Simulation summary

SevenNet-l3i5 (machine-learned potential) predicts that Cr3Fe3Ge2 (space group #38) has a volume of 12.0 Å³ per atom.

PBE gives In3Au (space group #225) a volume of 24.6 Å³ per atom.

r2SCAN gives LiAuSb (space group #129) ((100)-plane biaxial strain: -3%) (remark: doubtful) an energy relative to the unstrained cell of 11.03 meV/atom.

PBE0@PBE predicts that AlB2N3 (space group #42) has a theoretical band gap of 4.84 eV.

r2SCAN+D3(BJ)-ATM predicts that Ti6AlSiC4 (space group #187) ((0001)-plane biaxial strain: +2%) has a volume of 12.6 Å³ per atom.

PBEsol predicts that Ag2Cu3Al3 (space group #12) (at 2 gigapascals) has a density of states within about 0.2 eV of the Fermi level of 0.223 states/eV per atom.

PBEsol gives a freestanding sheet of CuI a mean in-plane Young's modulus of the sheet of 35.95 N/m.

PET-OMat-S (machine-learned potential) gives CdSnO2Se (space group #123) a lowest optical phonon at the zone centre (negative if imaginary) of -182.3 cm⁻¹.

PET-MAD-S 1.6+D3(BJ) (machine-learned potential) gives a freestanding sheet of ZrSn2S6 (ε_biax = +0.5% in plane) an energy relative to the unstrained cell of 0.549 meV/atom and a mean in-plane stress, positive in tension of 0.447 N/m.

PBE gives Cd2ZnTe3 (space group #119) ((001)-plane biaxial strain: -3%) a volume of 32.7 Å³ per atom.

PBEsol gives HfO2 (space group #29) (biaxially strained by +2.4% in the (001) plane, cell otherwise fixed) a mean electron effective mass of 1.86 electron masses.

PBE0@PBE predicts that GaAl4As5 (space group #44) has a theoretical smallest direct gap of 2.744 eV.

PBE+D3 predicts that Hg2SeTe (space group #160) has a volume of 32.3 Å³ per atom.

r2SCAN predicts that Na2SrCdSb2 (space group Pmc21) has a formation energy of -0.77 eV per atom.

PBE gives Sn3STe2 (space group #164) (+1% uniaxial deformation along [0001]) an energy relative to the unstrained cell of 0.392 meV/atom and a uniaxial stress, positive in tension of 0.441 GPa.

PBE predicts that TiSiC2 (space group P3m1) (+2.4% biaxial strain in the (0001) plane, other dimensions held) has a hole mass (harmonic mean over directions) of 0.436 m_e, an energy relative to the unstrained cell of 17.79 meV/atom and a mean in-plane stress, positive in tension of 9.671 GPa.

revPBE predicts that La8N4Te3Se3 (space group #6) has a mean electron effective mass of 0.71 electron masses.

r2SCAN+rVV10 predicts that SrSnBr4 (space group #129) has a lattice constant a of 5.599 Å, a lattice constant c of 11.90 Å, a density of 4.682 g/cm³, a mean distance to the nearest neighbour of 2.940 Å, a shortest distance from Br to its first shell of neighbours of 2.678 Å and a longest distance from Br to its first shell of neighbours of 3.517 Å.

PBEsol gives trigonal Se (space group #154) (remark: doubtful: it includes the strain energy of another functional's geometry) an energy relative to the P3121 structure of -0.02 meV/atom.

PBEsol gives orthorhombic perovskite RbNbO3 a lattice constant a of 3.985 Å, a lattice constant b of 5.793 Å, a lattice constant c of 5.820 Å, a density of 5.595 g/cm³, a mean distance to the nearest neighbour of 2.081 Å and a shortest distance from O to its first shell of neighbours of 1.868 Å. As measured, RbNbO3 (Amm2) has a = 3.994, b = 5.822, c = 5.865 Å (orthorhombic perovskite, single crystal, 293 K, single-crystal XRD, on the paper's own axes).

PBE0@PBE predicts that PbGeCl4 (space group #166) has a theoretical smallest direct gap of 4.916 eV.

PET-MAD-S 1.6 (machine-learned potential) gives NiCu2 (space group #225) a volume of 13.2 Å³ per atom.

PBEsol gives K2TaNbO6 (space group Pm) a formation energy of -2.67 eV per atom.

r2SCAN predicts that YAlN2 (space group #12) has a volume of 12.4 Å³ per atom.

PBEsol predicts that a freestanding sheet of As2Te3 (ε_biax = +0.8% in plane) (remark: without LO-TO splitting) has a highest zone-center phonon frequency of 209 cm⁻¹.

PET-OMat-S (machine-learned potential) predicts that TaNbMo2Ir4Si4 (space group #6) ((001)-plane biaxial strain: -0.8%) has a volume of 14.6 Å³ per atom.

PBEsol predicts that InAlSb2 (space group #160) has a density of 5.018 g/cm³, a mean distance to the nearest neighbour of 2.706 Å, a lattice constant a of 4.485 Å, a lattice constant c of 21.96 Å and a shortest distance from In to another atom of 2.783 Å.

WC gives Co3Ni3Cu2 (space group Pmm2) (+2% biaxial strain in the (100) plane) a net magnetic moment of 0.83 μB per atom.

SevenNet-l3i5 (machine-learned potential) predicts that TiNbCo4 (space group #216) ((001)-plane biaxial strain: -0.75%) has an energy relative to the unstrained cell of 0.988 meV/atom and a mean in-plane stress, positive in tension of -1.694 GPa.

PBEsol gives fluorite-type ScH2 a density of 2.952 g/cm³, a mean distance to the nearest neighbour of 2.047 Å, a lattice constant a of 4.728 Å and a mean distance from the Sc site to its 8 nearest neighbours of 2.047 Å. Experimentally, ScH2 (Fm-3m) has a density of 2.851 g/cm³ (X-ray) and a = 4.783 Å (fluorite type).

RPBE predicts that Sn3Ge5 (space group #6) (biaxially strained by +1% in the (001) plane, cell otherwise fixed) has a theoretical band gap of 0.00 eV.

r2SCAN gives cubic perovskite CsPbF3 ((001)-plane biaxial strain: -1%) a theoretical band gap of 2.97 eV.